Computed values

ZnSnS₃ [R3̄, No. 148]
functional: r2SCAN+D3(BJ)
atomic volume: 21.2 A^3/atom

Pb7SnS8 [Fm-3m]
functional: DFT (r2SCAN)
ν_VRH: 0.264
longitudinal wave velocity of the polycrystalline aggregate: 3.755 km s⁻¹
transverse wave speed c_T in a polycrystalline solid: 2.127 km s⁻¹
θ_D from the mean sound velocity: 236.5 K

Ti₆GaSn [Pmm2, No. 25]
functional: PET-OMAD-S (machine-learned potential)
remark: without LO-TO splitting
top zone-centre optical mode: 290 cm-1

TlSe-type In₀.₅Ga₀.₅Te [I4/mcm, No. 140], uniaxial strain ε = +1% along [100]
functional: TM
atomic volume: 28.3 A^3/atom

CsCd4Bi3 [P4/mmm], +1.2% uniaxial strain along [110]
functional: DFT (r2SCAN)
average strain perpendicular to the loading direction: -0.448 %

K₂HfHF₅ [Amm2, No. 38]
functional: rSCAN
calculated bandgap: 5.52 eV

Sb₂S₂Se [Immm, No. 71]
functional: DFT (LDA)
remark: without LO-TO splitting
top zone-centre optical mode: 232 cm-1

Co3Cu [P-6m2], +1.6% biaxial strain in the (0001) plane
functional: DFT-PBEsol
magnetic moment: 1.16 μB/atom

CaGeSeO₆ [P312, No. 149]
functional: SevenNet-l3i5 (machine-learned potential)
minimum optical phonon frequency ω_min at the Γ point (imaginary modes negative): 159.6 cm-1

Mg₂ZrPbO₆ [R3, No. 146], ε_biax = +2% in the (0001) plane
functional: SCAN
electron effective mass: 0.56 mₑ

GaAl₂P₃ [P3m1, No. 156], uniaxial strain ε = -1.6% along [0001]
functional: GFN1-xTB (tight binding)
minimum optical phonon frequency ω_min at the Γ point (imaginary modes negative): 72.70 cm-1

Ga₂Al₂B₃N₇ [R3m, No. 160]
functional: MACE-MPA-0 (machine-learned potential)
minimum optical phonon frequency ω_min at the Γ point (imaginary modes negative): 74.92 cm-1

Sr2La2NiW2O12 [R-3m], at 20 GPa
functional: TASK
magnetic moment: 0.11 μB/atom
experimental value: Sr2La2NiW2O12 (R-3) at ambient pressure: saturation moment per atom = 0.1016 μB (powder, 2 K, SQUID saturation magnetization)

Ba₂MgAgAl₄ [C2/m, No. 12], uniaxial strain ε = -1.6% along [010]
functional: DFT-PBEsol
atomic volume: 27.2 A^3/atom

PdCu₆Al₇ [P2/m, No. 10]
functional: r2SCAN+rVV10
formation enthalpy: -0.29 eV per atom

beta-Nb2C [P-31m], +1.12% shear strain between [11-20] and [1-100]
functional: PET-OMat-S (machine-learned potential)
elastic strain energy: 0.387 meV atom⁻¹
τ: 0.881 GPa